Computed values

As measured, CuInSe2 (I-42d) has an ionisation energy of 5.65 eV (single crystal, (011) face, photoelectron spectroscopy). Within LDA, the (110) surface of chalcopyrite CuInSe2 [I-42d] (4.1 Å film) is found to have a valence band maximum below the vacuum level of 5.5 eV.
Within PBEsol+D3(BJ), the (11-20) surface plane of PbSiC2 [R3m] (6.8 Å thick) is found to have a valence band maximum below the vacuum level of 3.9 eV.
A nanosheet of InGaSSe [P3m1] (number of layers: 1) was studied in PBE+D3 (remark: doubtful), where its valence band maximum below the vacuum level equals 6.0 eV.
Within HSE06@PBE, the (11-20) surface plane of BaSrF4 [R-3m] (8.6 Å thick) is found to have a valence band maximum below the vacuum level of 8.2 eV.
Within PBEsol, the (010) surface plane of InGaAlN3 [Cm] (9.7 Å thick) is found to have a valence band maximum below the vacuum level of 5.5 eV.
In the lab, the (110) surface of AlSb (F-43m) shows an ionisation energy of 5.15 eV (single crystal, (110) face, photoelectric threshold). The (110) surface plane of AlSb (4.4 Å thick) was studied in PBEsol, where its valence band maximum below the vacuum level equals 5.2 eV.
Within PBEsol, the (010) surface plane of monoclinic Cu2GeS3 (11.1 Å thick) is found to have a valence band maximum below the vacuum level of 5.1 eV.
The (110) surface plane of GeSiO4 [C222_1] (10.2 Å thick) was studied in LDA, where its valence band maximum below the vacuum level equals 8.4 eV.